Simulation summary

| Compound | Symmetry | Case | Method | Remark | Result | experiment |
|---|---|---|---|---|---|---|
| wurtzite MgTe | P63mc | +0.5% biaxial strain in the (0001) plane | PET-OMat-S (machine-learned potential) | - | average volume per atom 35 Å³/atom | unstrained MgTe (P63mc): volume = 33.00 Å³/atom (diffraction) |
| rock-salt VN | Fm-3m | - | DFT-LDA | - | density of electronic states g(E) within roughly 0.2 eV on either side of the Fermi level 0.799 states/eV per atom; Fermi velocity averaged over the Fermi surface 4.615 10⁵ m/s | - |
| VSi2 | I4/mmm | - | PET-OMat-S (machine-learned potential) | - | average volume per atom 13 Å³/atom | VSi2 (P6422): volume = 12.82 Å³/atom (diffraction) |
| LiNbO3-type manganese metastannate | - | - | r2SCAN+rVV10 | doubtful: the gap is so narrow that the bands may be crossed or inverted | theoretical minimum direct band gap 0.246 eV | - |
| tetragonal TlAlSb<sub>2</sub> | P-4m2, #115 | sheared by +1.5% between the [100] and [001] axes | DFT-LDA | - | strain energy 0.622 meV/atom; σ<sub>shear</sub> 0.412 GPa | - |
| trigonal GaAlNP | P3m1, #156 | -0.8% (0001) biaxial strain | GGA-PBE | - | relative change in the (0001) interplanar spacing 0.356 % | - |
| Sc<sub>4</sub>COCl<sub>4</sub> | - | free-standing 2D crystal, ε<sub>biax</sub> = +3% in plane | r2SCAN meta-GGA | - | work function φ 4.2 eV | - |
| tetragonal BiBa<sub>2</sub>NbO<sub>6</sub> | P4/mmm, #123 | - | GGA-PBEsol | - | density of electronic states g(E) within roughly 0.2 eV on either side of the Fermi level 0.127 states/eV per atom; Voigt–Reuss–Hill shear modulus 61.59 GPa; polycrystalline Young's modulus (Hill) 157.9 GPa; C<sub>11</sub> 251.7 GPa; C<sub>12</sub> 71.43 GPa; C<sub>13</sub> 51.27 GPa | - |
| monoclinic Ba<sub>2</sub>GdAg<sub>5</sub>Se<sub>6</sub> | C2/m, #12 | - | PBE+U | - | net magnetic moment μ 0.5 Bohr magnetons per atom | - |
| hexagonal zirconium monocarbide | P6<sub>3</sub>/mmc, #194 | NiAs-type starting geometry | PET-OMat-S (machine-learned potential) | - | total energy with respect to the NaCl-type structure 545.7 meV/atom | - |
| molybdenum ditelluride | - | free-standing 2D crystal, uniaxial ΔL/L<sub>0</sub> = +2% along the in-plane direction orthogonal to a shortest lattice vector | GGA-PBE | doubtful | density of electronic states g(E) within roughly 0.2 eV on either side of the Fermi level 0.245 states/eV per atom | - |
| orthorhombic ThGa | Pnma, #62 | +0.75% [001] uniaxial strain | r2SCAN meta-GGA | - | largest Th–ligand distance in the first coordination shell 3.305 Å; average Poisson strain -0.205 % | - |